{"compound": "ordered Sb2Se0.5Te2.5", "system": "2D sheet", "method": "DFT-PBE", "wavenumber of the lowest-lying optical phonon at the Brillouin zone centre (negative if imaginary) [cm-1]": 34.97}
{"compound": "SnS2", "system": "2D sheet, +0.75% in-plane biaxial strain", "method": "PET-OMat-S (machine-learned potential)", "wavenumber of the lowest-lying optical phonon at the Brillouin zone centre (negative if imaginary) [cm-1]": 186.5}
{"compound": "MgZnO2", "space_group": "R3m", "system": "+2.4% biaxial strain in the (0001) plane", "method": "RPBE", "volume [A^3/atom]": 13.1}
{"compound": "InSc5N6", "space_group": "No. 8", "method": "DFT-PBE", "volume [A^3/atom]": 13.8}
{"compound": "Pb6S5Se", "space_group": "No. 12", "method": "DFT-PBEsol", "volume [A^3/atom]": 26.1}
{"compound": "TiRuIrAl", "space_group": "No. 99", "system": "+3.6% isotropic strain within the (110) plane", "method": "DFT-PBEsol", "volume [A^3/atom]": 14.4}
{"compound": "ordered Cd0.5Zn0.5Se", "space_group": "No. 166", "expt.": "Cd0.5Zn0.5Se (alloy, F-43m): band gap = 2.1 eV (experimental value quoted from Adachi's 2009 compilation)", "method": "DFT (LDA)", "calculated band gap [eV]": 0.00}
{"compound": "Pt4GeSi3", "space_group": "Pm", "system": "+2.4% uniaxial strain along [100], other dimensions held", "method": "DFT-PBE", "electronic density of states near the Fermi level (within about 0.2 eV) [states/eV per atom]": 0.247, "strain energy per atom [meV per atom]": 6.560, "σ_uniaxial (tensile > 0) [GPa]": 5.167}